Computed values

HSE gives cesium substituting for barium ($\mathrm{Cs_{Ba}}$) (12-fold site) in Ta$_2$SrBa$_3$O$_9$ [P$\bar{3}$m1] (with 11.1% cesium) (remark: doubtful: the k-mesh, or the interpolation on it, may be too coarse) a calculated width of the largest electronic gap close to E$_F$ of 4.419 eV and a calculated energy gap between occupied and unoccupied states of 0.032 eV. r²SCAN+D3(BJ) predicts that Ca$_4$AsBiO [I4mm] has a calculated width of the largest electronic gap close to E$_F$ of 1.424 eV and a calculated energy gap between occupied and unoccupied states of 1.424 eV. HSE predicts that selenium substituting for phosphorus ($\mathrm{Se_{P}}$) (site 3 of 7) in Al$_2$GaIn$_4$P$_7$ [Imm2] (1 in every 14 substituted) has a calculated width of the largest electronic gap close to E$_F$ of 1.677 eV and a calculated energy gap between occupied and unoccupied states of 0.000 eV. HSE gives P substituting for C (next to 1 H) in ZnC4H2O4 [C2/c] (4.17% P) (remark: doubtful) a calculated width of the largest electronic gap close to E$_F$ of 2.259 eV. rSCAN predicts that GeC [P-6m2] has a calculated width of the largest electronic gap close to E$_F$ of 0.767 eV and a calculated energy gap between occupied and unoccupied states of 0.767 eV. r²SCAN predicts that AuLiS$_2$ [C2/m] has a calculated width of the largest electronic gap close to E$_F$ of 1.138 eV and a calculated energy gap between occupied and unoccupied states of 0.491 eV. TASK gives tin substituting for arsenic ($\mathrm{Sn_{As}}$) (site 1 of 5) in Al$_2$Ga$_3$As$_5$ [Cm] (1 in every 15 substituted) a calculated width of the largest electronic gap close to E$_F$ of 1.098 eV and a calculated energy gap between occupied and unoccupied states of 0.000 eV. As measured, Al0.40Ga0.60As (alloy, F-43m) has a band gap of 1.92 eV (film, 296 K, band-edge photoluminescence peak energy, composition by AES). r²SCAN+D3(BJ)-ATM gives RbBe4As3 [P4/mmm] a calculated width of the largest electronic gap close to E$_F$ of 0.825 eV and a calculated energy gap between occupied and unoccupied states of 0.825 eV. HISS gives Se substituting for Ag (site 1 of 2) in Ag3PS4 [Pmn21] (1 in 12) a calculated width of the largest electronic gap close to E$_F$ of 1.863 eV, a calculated energy gap between occupied and unoccupied states of 1.125 eV, a cell spin magnetic moment of 1 μ_B and a maximum site-projected spin moment of 0.327 μ_B. In the lab, undoped Ag3PS4 (Pmn21) shows a band gap of 2.43 eV (powder, diffuse reflectance). MS1 predicts that TcKCl$_3$ [Cc] has a calculated width of the largest electronic gap close to E$_F$ of 2.406 eV and a calculated energy gap between occupied and unoccupied states of 2.406 eV. HSE predicts that strontium tungsten oxide (SrWO$_4$) [C2/c] has a calculated width of the largest electronic gap close to E$_F$ of 6.172 eV and a calculated energy gap between occupied and unoccupied states of 6.172 eV. r²SCAN0 gives beta-CuCNS [P6$_3$mc] a calculated width of the largest electronic gap close to E$_F$ of 4.272 eV and a calculated energy gap between occupied and unoccupied states of 4.272 eV. Experimentally, CuCNS (P63mc) has a band gap of 3.6 eV.